Computed values

According to GGA-PBEsol, ZnSiO3 (Ibam) (remark: doubtful: a label or description may not fit the structure that was computed) has a mean atomic volume of 14 A^3/atom. In experiments on ZnSiO3 (C2/c), the volume is 11.05 Å³/atom (diffraction).
According to r²SCAN-L, tetragonal Ir6CrHf (P4/mmm, no. 123) has a mean atomic volume of 15 A^3/atom.
According to rVV10, monoclinic C10H12N2 (Cc, no. 9) has a mean atomic volume of 9 A^3/atom. When it is measured, the volume is 8.86 Å³/atom (100 K, diffraction).
At the GGA-PBEsol level, monoclinic SnHfSr2O6 (C2/m, no. 12) (10 GPa) shows a mean atomic volume of 13 A^3/atom.